Calculated properties

r2SCAN+D3(BJ) predicts that ordered P$_2$Se$_{1.5}$S$_{1.5}$ [P2$_1$] has a volume per atom of 23.9 Å³ per atom. r²SCAN predicts that Ta3NbPd8 [Immm] has a volume per atom of 15.8 Å³ per atom. MACE-MPA-0 (machine-learned potential) predicts that Nb8Ir [I4/mmm] has a volume per atom of 17.6 Å³ per atom. HSE predicts that Ta$_2$NbW$_2$Mo$_2$ [Amm2] has a volume per atom of 16.5 Å³ per atom. rVV10 predicts that In2SeS [P63mc] has a volume per atom of 29.0 Å³ per atom. r²SCAN gives ordered ZnGeTe$_{0.5}$Se$_{0.5}$ [Pm] (remark: doubtful: this method may have relaxed the cell to another structure than the given one) a volume per atom of 22.5 Å³ per atom. rev-vdW-DF2 gives TiSn$_2$S$_2$TeSe$_3$ [Cm] a volume per atom of 25.2 Å³ per atom. MACE-MPA-0 (machine-learned potential) gives ordered BaLaSi$_{1.5}$Ge$_{0.5}$ [Cm] a volume per atom of 29.1 Å³ per atom. MACE-MPA-0 (machine-learned potential) predicts that Pt$_5$Cu$_7$ [Cmmm] has a volume per atom of 13.7 Å³ per atom. PET-OMat-S (machine-learned potential) gives In3Al2Sb5 [Imm2] a volume per atom of 33.8 Å³ per atom. r2SCAN+D3(BJ) predicts that Ga$_4$NPAs$_2$ [I$\bar{4}$2m] has a volume per atom of 18.5 Å³ per atom. EAM (force field) gives Pt4Ag [R-3m] a volume per atom of 15.2 Å³ per atom. rMS-RPBEl predicts that Pb2HfNbO6 [#225] has a volume per atom of 13.9 Å³ per atom. HSE gives Ca$_2$Pd$_2$CuGe$_3$ [Pm] a volume per atom of 19.7 Å³ per atom. GGA-PBEsol predicts that SnN2 [Pa-3] has a volume per atom of 11.0 Å³ per atom. r²SCAN predicts that TaWC$_2$ [P$\bar{6}$m2] has a volume per atom of 10.9 Å³ per atom. EAM (force field) gives W4Mo4CoNi [P1] a volume per atom of 15.2 Å³ per atom. DFT-LDA predicts that Ta$_6$PdPt [Pm$\bar{3}$] has a volume per atom of 16.5 Å³ per atom. r²SCAN gives BaYIn2 [P4/mmm] a volume per atom of 32.0 Å³ per atom. PET-OMAD-S+D3(BJ) (machine-learned potential) gives ordered ZnSe$_{0.5}$Te$_{0.5}$ [P3m1] a volume per atom of 24.3 Å³ per atom. r²SCAN gives Cu3Au-type TaIr$_3$ a volume per atom of 14.8 Å³ per atom. Experimentally, it has a volume of 14.70 Å³/atom (diffraction). GGA-PBEsol gives Ru$_5$Rh [C2/m] a volume per atom of 13.3 Å³ per atom. r2SCAN+D3(BJ) gives Hf3TiN [Pm-3m] a volume per atom of 17.3 Å³ per atom. r2SCAN+D3(BJ) predicts that NbSn$_2$S$_4$Se$_2$ [C2/m] has a volume per atom of 23.4 Å³ per atom. GGA-PBEsol gives Ba$_3$ScTi$_2$O$_9$ [P$\bar{3}$m1] a volume per atom of 13.1 Å³ per atom. GGA-PBEsol predicts that ordered AgAl$_{0.75}$Ga$_{0.25}$Te$_2$ [Cm] has a volume per atom of 30.2 Å³ per atom. r²SCAN gives LiScZrCoCu$_2$Al$_3$ [Pm] a volume per atom of 15.7 Å³ per atom. r2SCAN+D3(BJ) predicts that ordered In$_{0.75}$Ga$_{0.25}$Se [Cm] has a volume per atom of 28.2 Å³ per atom. GGA-PBEsol gives TiTaCoRuAl$_4$ [Pmm2] a volume per atom of 15.0 Å³ per atom. GGA-PBEsol predicts that TaPd$_9$Ga$_2$ [I4/mmm] has a volume per atom of 14.6 Å³ per atom. PET-OMAD-S (machine-learned potential) predicts that ordered Cd$_{0.25}$Hg$_{0.25}$Zn$_{0.5}$Se [Cm] has a volume per atom of 25.3 Å³ per atom. HSE predicts that Ti$_3$AlN [Cmcm] has a volume per atom of 13.6 Å³ per atom.